{"formula": "Mo4S7Se", "sg": "Cm", "xc": "optPBE-vdW", "hole mass (harmonic mean over directions) [m_e]": 0.887}
{"formula": "MnFePt₂Ni₄", "sg": "No. 21", "xc": "r2SCAN+rVV10", "net moment [μB/atom]": 1.31}
{"formula": "Sr3Sc2Cu2O5Se2", "sg": "I4/mmm", "xc": "MACE-MPA-0+D3(BJ) (machine-learned potential)", "volume [Å³/atom]": 15.7}
{"formula": "PtAg₅", "sg": "No. 65", "xc": "r²SCAN", "lattice constant a [Å]": 4.101, "lattice constant b [Å]": 12.12, "lattice constant c [Å]": 4.064, "density [g/cm³]": 12.07, "mean distance to the nearest neighbour [Å]": 2.852}
{"formula": "rock-salt GaTe", "case": "shear strain of +6.75% between the [001] and [110] directions", "xc": "LDA", "remark": "without LO-TO splitting", "top optical phonon [cm-1]": 103, "observed": "unstrained GaTe (C2/m): highest zone-centre phonon 284 cm⁻¹ (Raman scattering)"}
{"formula": "Ag4CuNCl2", "sg": "Immm", "xc": "HSE12s", "calculated band gap [eV]": 1.26}
{"formula": "TiNi₄Pt", "sg": "No. 216", "xc": "r2SCAN+SOC", "density of states within about 0.2 eV of the Fermi level [states/eV per atom]": 0.920}
{"formula": "CuSnO2", "sg": "P63/mmc", "xc": "LDA", "density of states within about 0.2 eV of the Fermi level [states/eV per atom]": 0.956, "largest spin moment on one atom [μB]": 0.001}
{"formula": "Be₂ZnHgS₄", "sg": "No. 111", "case": "(001) biaxial strain, ε = -1%", "xc": "LDA", "calculated band gap [eV]": 1.79}
{"formula": "AcCuTeO₆", "sg": "No. 149", "case": "shear strain of +2.4% between the [112̄0] and [0001] directions", "xc": "PBEsol+SOC", "net moment [μB/atom]": 0.22}
{"formula": "BeMg₃SeTeS₂", "sg": "No. 8", "case": "under uniaxial strain of +0.8% in the [010] direction", "xc": "r²SCAN", "volume [Å³/atom]": 23.8}
{"formula": "AgY₂", "sg": "No. 123", "xc": "WC", "density of states within about 0.2 eV of the Fermi level [states/eV per atom]": 1.058}